Computed values

Compound & Space group & System & experimental value & Method & Result \\
\hline
SiS$_2$ & Pna2$_1$ & under biaxial strain of -0.75% in the (001) plane & - & HSE & calculated smallest direct gap 4.338 eV; energy relative to the unstrained cell 0.539 meV/atom; mean in-plane stress, positive in tension -0.523 GPa \\
gurimite (Ba$_3$V$_2$O$_8$) & - & uniaxial [1-100] strain of -0.75% & unstrained Ba3V2O8 (R-3m): optical gap 3.57 eV (powder, diffuse reflectance edge) & LDA & calculated smallest direct gap 3.892 eV \\
BaCaBi$_2$O$_4$I$_2$ & Amm2 & (001) biaxial strain, ε$_∥$ = +3%, ε$_⊥$ = 0 & - & HSE & calculated smallest direct gap 3.961 eV \\
MgTi2O5 & Cmcm & - & band gap 3.4 eV (pseudobrookite) & HSE & calculated smallest direct gap 4.705 eV \\
α-RbN$_3$ & - & - & - & HSE & calculated smallest direct gap 5.573 eV \\
SrCaGe & F-43m & on the lattice of SrCaSi & - & OFR2 & calculated smallest direct gap 0.534 eV \\
SiTe & Cmc2$_1$ & under biaxial strain of -2% in the (010) plane & - & MN12-SX & calculated smallest direct gap 1.182 eV \\
In$_2$Ga$_3$AlAs$_6$ & Pmm2 & - & - & r²SCAN & calculated smallest direct gap 0.649 eV \\
PbB$_2$HfO$_6$ & R-3 & - & - & HSE & calculated smallest direct gap 5.850 eV \\
BaMgBiF & P4/nmm & - & band gap 0.9 eV (LaOAgS-type (1111) tetragonal, powder, diffuse reflectance) & r2SCAN+D3(BJ) & calculated smallest direct gap 1.377 eV \\
CsRbCaCl$_4$ & I4mm & under biaxial strain of +1.2% in the (001) plane & - & r²SCAN & calculated smallest direct gap 5.743 eV \\
Te & P3121 & - & band gap 0.33 eV & mBJ & calculated smallest direct gap 0.791 eV \\